Calculated properties

Q: What does SevenNet-l3i5 (machine-learned potential) give for MgCdSSe (P3m1, trigonal)?
A: The volume is 26.6 Å³/atom.

Task: estimate the PET-OMat-S (machine-learned potential) result for VNbN2 (P63/mmc).
Answer: volume 9.9 Å³/atom

Task: estimate the DFT (PBE) result for Ni2RuMo3Si3 (P3m1, trigonal) ((0001) biaxial strain, ε = -0.5%).
Answer: volume 15.1 Å³/atom

Q: What does DFT (PBE) give for In12Tl2Mn7Zr9 (Fm-3m, cubic)?
A: The volume is 20.5 Å³/atom.

In experiments on Li4TeO5 (P-1), the volume is 9.12 Å³/atom (diffraction).
Q: What does DFT (PBEsol) give for Li4TeO5 (P-1, triclinic)?
A: The volume is 9.2 Å³/atom.

Q: What does PET-OMat-S (machine-learned potential) give for InAl3 (I4/mmm, tetragonal) ((001) biaxial strain, ε = +1%)?
A: The volume is 19.5 Å³/atom.

Q: What does DFT (PBE) give for Mn4Al3B2 (P4/mmm)?
A: The volume is 10.7 Å³/atom.

Q: What does DFT (PBE) give for GaCoNa2O4 (P-3m1, trigonal) (pressurized to 15 GPa)?
A: The volume is 9.3 Å³/atom.

Q: What does DFT (PBEsol) give for Pd2GeSi (Pmc2_1, orthorhombic)?
A: The volume is 15.2 Å³/atom.

Q: What does SevenNet-l3i5 (machine-learned potential) give for Mo3WSi8 (C2/m, monoclinic) ((001) biaxial strain, ε = -1.6%)?
A: The volume is 13.4 Å³/atom.

Q: What does WC give for NiPdSi2 (P2_1/m, monoclinic) ((001) biaxial strain, ε = +0.75%)?
A: The volume is 13.5 Å³/atom.

Q: What does WC give for Bi4Nb3Ta (Pmm2, orthorhombic) (pressurized to 3 GPa)?
A: The volume is 22.3 Å³/atom.

Q: What does PBE+D3(BJ) give for Pt3SSe5 (P3m1)?
A: The volume is 19.3 Å³/atom.

Task: estimate the PET-OMat-S+D3(BJ) (machine-learned potential) result for spinel Ge3N4.
Answer: volume 10.0 Å³/atom

Q: What does PET-OMAD-S (machine-learned potential) give for GeSi5 (P3m1)?
A: The volume is 20.4 Å³/atom.

Q: What does rev-vdW-DF2 give for Sc2Ge2Te5 (P-3m1, trigonal) (P-3m1 configuration, 29% heteroatomic pairs)?
A: The volume is 28.5 Å³/atom.